Task: estimate the MACE-MPA-0 (machine-learned potential) result for ordered In₀.₅Ga₀.₅P₀.₅As₀.₅ (space group Pmm2) (remark: without LO-TO splitting).
Answer: maximum zone-center phonon frequency (no LO-TO splitting) 309 cm⁻¹

Task: estimate the revPBE+D3(BJ) result for CuPt-ordered InGaP2 (space group R3m) (+1.5% uniaxial strain along [0001]).
Answer: me* 0.09 m_e
As measured, InGaP2 (partially ordered, R3m) has an electron mass of 0.08 m_e (film, from linear shift of interface free-electron to acceptor line in GaAs/InGaP2 heterostructure, magneto-photoluminescence).

Q: What does LDA give for NiN6H12O4 (space group C2/m) (+3.6% uniaxial strain along [010])?
A: The largest atomic spin magnetic moment is 1.402 μB.

Q: What does PET-MAD-S 1.6 (machine-learned potential) give for ordered Zr₀.₅Ti₀.₅N (space group C2/m) (under uniaxial strain of -1.5% in the [001] direction)?
A: The strain-induced change in total energy is 2.501 meV/atom and the σ_uniaxial (tensile > 0) is -4.976 GPa.

Q: What does r2SCAN+rVV10 give for TaTe2 (space group P63/mmc) (remark: doubtful: it includes the strain energy of another functional's geometry)?
A: The formation energy from the elements is -0.4 eV atom⁻¹.

Task: estimate the PBE result for Hf₂PbBaO₆ (space group Amm2) (remark: doubtful).
Answer: mean atomic volume 15 Å³ per atom

Q: What does revPBE give for PbVCs₂I₆ (space group Fm3̄m) (remark: without LO-TO splitting)?
A: The maximum zone-center phonon frequency (no LO-TO splitting) is 158 cm⁻¹.

Q: What does MACE-MPA-0 (machine-learned potential) give for PtNiSi (space group I-4m2)?
A: The bulk modulus K is 173 GPa.

Q: What does LDA give for tetragonal strontium titanium trioxide?
A: The mean atomic volume is 12 Å³ per atom.
In experiments on SrTiO3 (I4/mcm), the volume is 11.84 Å³/atom (diffraction).

Task: estimate the PBE result for AlIn₆BN₂P₆ (space group Imm2).
Answer: mean atomic volume 21 Å³ per atom

Q: What does PBE+D3(BJ) give for ordered FeSe₀.₂₅Te₀.₇₅ (space group P4mm)?
A: The magnetic moment is 1.0 μB/atom.

Q: What does r2SCAN+D3(BJ) give for BaAl4 (space group I4/mmm) (+1.5% biaxial strain in the (001) plane)?
A: The mean atomic volume is 24 Å³ per atom.